Calculations on AuCl (P42/ncm) with r2SCAN+D4 yield a net magnetization of 0.00 μB per atom.
Calculations on Cr3Mn4CuF20 (No. 2) with r2SCAN+U yield a heat of formation of -2.82 eV/atom.
With r2SCAN+U+rVV10, we obtain for rhombohedral lanthanum orthoferrite (No. 167) a theoretical density of 6.69 g/cm3 and a signed distance to the hull of all other phases (positive above) of 5 meV/atom. When LaFeO3 (perovskite, Pnma) is measured, the density is 6.631 g/cm³ (from unit-cell volume).
With r2SCAN, we obtain for Ge2AsP3 (Pnma) a theoretical density of 3.63 g/cm3 and an energy of cohesion of 3.47 eV/atom.
With PBE, we obtain for NbMnSi (P-62m) a cell volume per atom of 14.0 Å³/atom. Measurements on it find a volume of 14.07 Å³/atom (diffraction).
With HSE06, we obtain for NiK2P2 (No. 63) a calculated smallest direct gap of 1.88 eV.
Calculations on PdCaH2 (No. 123) with r2SCAN yield a calculated VBM–CBM gap of 0.00 eV.
With r2SCAN, we obtain for CuAs4Br (No. 2) a net magnetization of 0.00 μB per atom.
Calculations on TcCrF6 (No. 139) with r2SCAN+U yield a net magnetization of 0.00 μB per atom.
Calculations on AgCs3TeSe (No. 161) with r2SCAN yield a calculated VBM–CBM gap of 2.27 eV.
With r2SCAN, we obtain for TcVAc2O6 (No. 14) a heat of formation of -2.95 eV/atom.
Calculations on Hf2ScCl7 (No. 149) with r2SCAN+rVV10 yield a cell volume per atom of 23.9 Å³/atom.